Compound	Space group	System	expt.	Method	Result
C$_{7}$H$_{7}$NO$_{2}$Se$_{4}$	#14	cell parameters taken from C$_{7}$H$_{7}$NO$_{2}$S$_{4}$	-	r2SCAN+D3(BJ)	directionally averaged hole effective mass (harmonic mean) 2.543 m0
W$_{5}$TiN$_{6}$ (tungsten titanium nitride)	#156	-	-	MACE-MPA-0 (machine-learned potential)	minimum optical phonon frequency ω$_{min}$ at the Γ point (imaginary modes negative) 30.74 1/cm
Ge$_{2}$SeTe	-	two-dimensional crystal, biaxially strained in plane by -0.75%	-	LDA	strain energy per atom 1.074 meV/atom; mean in-plane 2D stress (positive = tensile) -0.531 N/m
CuFeBr$_{2}$I$_{2}$	#1	-	-	HSE06	largest single-site spin moment (m$_{max}$) 3.930 μB
ZrVW	Imma	+2.4% uniaxial strain along [001], other dimensions held	-	PET-MAD-S 1.6 (machine-learned potential)	strain energy per atom 6.793 meV/atom; σ (uniaxial, tension positive) 5.074 GPa
C$_{6}$H$_{14}$Cl$_{4}$CoN$_{2}$	#14	-	-	HSE06+D3	net magnetic moment μ 0.11 μB/atom
Ta6Pt7	R-3m	-	-	r2SCAN	density of states N(E) averaged over approximately E$_{F}$ ± 0.4 eV 0.742 states/eV per atom; Voigt–Reuss–Hill shear modulus 80.09 GPa; aggregate Young's modulus Y (VRH) 218.1 GPa; C$_{11}$ 467.9 GPa; C$_{12}$ 191.9 GPa; C$_{13}$ 145.9 GPa
C6I2N4Se2	P21/c	at 6 GPa	-	HISS+SOC	theoretical band gap 0.00 eV
intermetallic Au$_{3}$Cu	#59	-	Au3Cu (Pm-3m): volume 15.76 Å³/atom (diffraction)	WC	V/N 16.1 A^3/atom
Sr3Al2Sn4	C2/m	-	-	r2SCAN	density of states N(E) averaged over approximately E$_{F}$ ± 0.2 eV 0.086 states/eV per atom; Voigt–Reuss–Hill shear modulus 24.39 GPa; aggregate Young's modulus Y (VRH) 61.11 GPa; Poisson's ratio (Voigt–Reuss–Hill average) 0.253; polycrystalline longitudinal elastic wave velocity v$_{l}$ 3.872 km/s; isotropic aggregate V$_{S}$ 2.227 km/s
Cu$_{2}$ZnSiSSe$_{3}$	#8	-	-	r2SCAN	conduction-band effective mass 0.15 m0
Ca$_{2}$TiO$_{4}$ (calcium titanium oxide)	#91	+1% [001] uniaxial strain	-	HSE06	a-axis length 6.542 Å; c-axis length 8.890 Å; density ρ 3.352 g/cm3; average nearest-neighbor distance 2.036 Å; shortest center-to-vertex distance in the Ca coordination polyhedron 2.228 Å; longest Ca bond length in the first coordination shell 2.370 Å
Mo2WAl3O12	C2/m	-	-	r2SCAN	a-axis length 8.523 Å; length of lattice vector b 6.641 Å; c-axis length 6.939 Å; density ρ 5.985 g/cm3; average nearest-neighbor distance 1.882 Å; conventional unit cell angle β 113.6 deg
GaAlPAs	P3m1	-1.5% biaxial strain in the (0001) plane	-	GFN1-xTB (tight binding)	strain energy per atom 4.687 meV/atom; mean in-plane normal stress in the tension-positive convention -2.330 GPa
AgCuHgGeSe4	Ama2	-	-	r2SCAN	V/N 25.1 A^3/atom
CaRuPtSi$_{2}$ (calcium ruthenium platinum silicide)	#119	-	-	r2SCAN	R(589 nm) 52.25 %; refractive index at 589 nm 2.826; imaginary refractive index (589 nm) 3.006; refractive index at 193 nm 1.874; imaginary refractive index (193 nm) 1.720